{"formula": "rhombohedral LaZnFeO4", "sg": "R3m, no. 160", "case": "at the lattice parameters of LuZnFeO4", "xc": "r2SCAN", "total magnetic moment per atom [μB per atom]": 0.67}
{"formula": "rhombohedral Mn2Te3", "sg": "R-3c, no. 167", "case": "biaxial ε_∥ = -0.8%, (0001) plane", "xc": "LDA", "total magnetic moment per atom [μB per atom]": 0.00}
{"formula": "cubic Y2Mn2O7", "sg": "Fd-3m, no. 227", "case": "FM", "xc": "PBEsol", "total magnetic moment per atom [μB per atom]": 0.55, "experiment": "Y2Mn2O7 (Fd-3m): saturation moment per atom 0.4818 μB (powder, 5 K, magnetization versus field)"}
{"formula": "rhombohedral IrNi3", "sg": "R-3m, no. 166", "xc": "PBEsol", "total magnetic moment per atom [μB per atom]": 0.57}
{"formula": "VPtS4", "sg": "P2/m", "xc": "LDA", "total magnetic moment per atom [μB per atom]": 0.18}
{"formula": "orthorhombic AgNiTiO4", "sg": "Imma, no. 74", "xc": "PBE+U", "total magnetic moment per atom [μB per atom]": 0.14}
{"formula": "WCr3O8", "sg": "Pm", "case": "-1.5% biaxial strain in the (001) plane", "xc": "revPBE", "total magnetic moment per atom [μB per atom]": 0.62}
{"formula": "rhombohedral Gd4Ir9Si5", "sg": "R-3m, no. 166", "xc": "PBE+U", "total magnetic moment per atom [μB per atom]": 1.57}
{"formula": "trigonal WVSeTe3", "sg": "P3m1, no. 156", "case": "at the lattice parameters of WMoSeTe3", "xc": "rev-vdW-DF2", "total magnetic moment per atom [μB per atom]": 0.13}
{"formula": "trigonal VSn2S6", "sg": "P-3m1, no. 164", "case": "external pressure of 3 GPa", "xc": "HSEsol", "total magnetic moment per atom [μB per atom]": 0.11}
{"formula": "orthorhombic Co3Au3Sn2", "sg": "Amm2, no. 38", "case": "ε_[100] = -3%, uniaxial", "xc": "PBEsol", "total magnetic moment per atom [μB per atom]": 0.51}
{"formula": "RuCo3Si4", "sg": "R3", "case": "+4.5% biaxial strain in the (10-10) plane, other dimensions held", "xc": "PBE", "total magnetic moment per atom [μB per atom]": 0.13}
{"formula": "rhombohedral CaCeRu2O6", "sg": "R32, no. 155", "case": "external pressure of 2 GPa", "xc": "PBEsol", "total magnetic moment per atom [μB per atom]": 0.19}
{"formula": "orthorhombic chromium sulfide bromide (CrSBr)", "sg": "Pmmn, no. 59", "xc": "rSCAN", "total magnetic moment per atom [μB per atom]": 1.00, "experiment": "saturation moment per atom 0.9167 μB (orthorhombic layered van der Waals, single crystal, in a saturating field, magnetization)"}
{"formula": "VSeTe", "case": "2D sheet", "xc": "PW91", "total magnetic moment per atom [μB per atom]": 0.32}
{"formula": "hexagonal Ba3Rh2CrO9", "sg": "P63/mmc, no. 194", "xc": "PBE+U", "total magnetic moment per atom [μB per atom]": 0.00}
{"formula": "orthorhombic FeCo2Ni", "sg": "Cmmm, no. 65", "xc": "PBE", "total magnetic moment per atom [μB per atom]": 1.62}
{"formula": "trigonal Fe3Co2Ni", "sg": "P-3m1, no. 164", "xc": "vdW-DF2", "total magnetic moment per atom [μB per atom]": 2.08}
{"formula": "FeReVO6", "sg": "P42nm", "xc": "PBE+U", "total magnetic moment per atom [μB per atom]": 0.00}
{"formula": "tetragonal MnPtPd2Ni4", "sg": "P4mm, no. 99", "xc": "r2SCAN", "total magnetic moment per atom [μB per atom]": 1.01}
{"formula": "hexagonal HfTaCr4", "sg": "P63/mmc, no. 194", "xc": "PBE", "total magnetic moment per atom [μB per atom]": 0.00}
{"formula": "orthorhombic MnFeAu2", "sg": "Pmmm, no. 47", "case": "at the lattice parameters of MnFePt2", "xc": "r2SCAN", "total magnetic moment per atom [μB per atom]": 0.00}
{"formula": "hexagonal iron telluride", "sg": "P63/mmc, no. 194", "case": "initial space group P63/mmc", "xc": "LDA", "total magnetic moment per atom [μB per atom]": 0.64}
{"formula": "trigonal CoPd", "sg": "P3m1, no. 156", "xc": "PBEsol", "total magnetic moment per atom [μB per atom]": 1.09, "experiment": "CoPd (phase not stated): saturation moment per atom 1.16 μB"}